DFT results

T1-phase sodium niobate by MACE-MPA-0 (machine-learned potential) → volume 12.4 Å³/atom [measured: NaNbO3 (Pbcm): volume 11.89 Å³/atom (diffraction)]
orthorhombic GaAlPBi [Pmm2, #25] by rev-vdW-DF2 → volume 26.5 Å³/atom
orthorhombic Al4ZnAg2Pd [Amm2, #38], (010) in-plane biaxial strain of -0.8% by WC → volume 15.6 Å³/atom
rhombohedral InSbSeTe2 [R3m, #160], uniaxial [1-100] strain of +0.75% by PET-OMat-S+D3(BJ) (machine-learned potential) → volume 28.8 Å³/atom
tetragonal CuAg2Mo2 [I4mm, #107] by r2SCAN meta-GGA → volume 15.2 Å³/atom
Si2CGe [P3m1], at 12 GPa by CHGNet 0.3.0 (machine-learned potential) → volume 13.1 Å³/atom
rhombohedral ordered Sn0.4Si0.6 [R-3m, #166] by GGA-PBEsol → volume 25.3 Å³/atom
hexagonal ordered Sn0.25Ge0.75 [P6_3mc, #186], uniaxial [0001] strain of -3% by GGA-PBE → volume 26.4 Å³/atom
monoclinic IrTaO4 [P2_1/c, #14], P = 15 GPa by GGA-PBEsol → volume 9.7 Å³/atom
hexagonal FeBC [P6_3mc, #186], (11-20) in-plane biaxial strain of +1% by GGA-PBE → volume 8.1 Å³/atom
tetragonal ordered In0.5Ga0.5S [I4/mcm, #140], starting from the I4/mcm structure by rev-vdW-DF2 → volume 23.1 Å³/atom
monoclinic ordered LiTa0.5Nb0.5O3 [C2/c, #15] by GGA-PBE → volume 12.5 Å³/atom
rhombohedral ordered In0.75Ga0.25As [R3m, #160] by r2SCAN meta-GGA → volume 27.1 Å³/atom
monoclinic WHfO4 [P2_1, #4], (001) in-plane biaxial strain of +1.5% by GGA-PBE → volume 11.3 Å³/atom
cubic cobalt rhodite [Fd-3m, #227], P = 2 GPa by PET-OMat-S+D3(BJ) (machine-learned potential) → volume 11.0 Å³/atom
2H-NbS2 [P63/mmc], at 6 GPa by GFN1-xTB (tight binding) → volume 14.9 Å³/atom
Ga4PAs3 [Pc], +2% biaxial strain in the (010) plane by GFN1-xTB (tight binding) → volume 24.3 Å³/atom
orthorhombic RuCrAs2 [Pmc2_1, #26] by MACE-MPA-0 (machine-learned potential) → volume 15.2 Å³/atom
LiF [Fm-3m], at 10 GPa by GGA-PBE → volume 7.6 Å³/atom [measured: LiF (Fm-3m) at ambient pressure: volume 8.17 Å³/atom (diffraction)]
triclinic NiLiI3O9 [P-1, #2] by PBE+U → volume 15.2 Å³/atom
tetragonal ordered Al0.75Ga0.25Te [I422, #97], P = 3 GPa by GGA-PBEsol → volume 24.2 Å³/atom
orthorhombic B4N3P [Imm2, #44] by PBE+D3(BJ) → volume 10.5 Å³/atom
orthorhombic ordered W0.2Mo0.8 [Fmmm, #69] by GGA-PBE → volume 15.9 Å³/atom
SnCdS2 [P4mm], at 2 GPa by rVV10 → volume 23.6 Å³/atom